First-principles data

r2SCAN gives MgB2C2 in I4/mcm a volume of 9.1 Å³/atom.
PBEsol gives Ca2FeCo3Si2P2 in C2, monoclinic ((001)-plane biaxial strain: +2.4%, cell clamped out of plane) (remark: without LO-TO splitting) a highest Γ-point phonon frequency of 394 1/cm.
rVV10 predicts that Ti2SnPtS8 in P3m1, trigonal (remark: without LO-TO splitting) has a highest Γ-point phonon frequency of 358 1/cm.
HSE06 predicts that CuAgCdSnSTe3 in P1 has a reciprocal of the direction-averaged inverse hole effective mass of 0.228 mₑ and a mixing energy relative to Ag2CdSnSTe3 and Cu2CdSnSTe3 in the Cm structure of -0.204 meV per atom.
When PdTe2 (P-3m1) is measured, the electron–phonon coupling constant is 0.59 (polycrystal, by McMillan's formula, McMillan formula with mu* = 0.13). PBEsol gives PdTe2 in Pnnm, orthorhombic a λe-ph of 0.742 and an electron mean free path λ (300 K) of 3.873 nm.
r2SCAN+D3(BJ)-ATM predicts that MgSc2GeO6 in R3 has a mean clamped-ion dielectric constant of 3.983, a static refractive index n(0) averaged over directions of 1.996 and an optical birefringence (extraordinary minus ordinary) of -0.052.
LAK gives Y3Zr2N4 in P-3m1 an E_f of -1.63 eV atom⁻¹.
PBEsol predicts that ordered In0.6Al0.4As in R3m, rhombohedral (external pressure of 4 GPa) has a lowest zone-centre optic mode frequency (negative when imaginary) of 29.98 1/cm.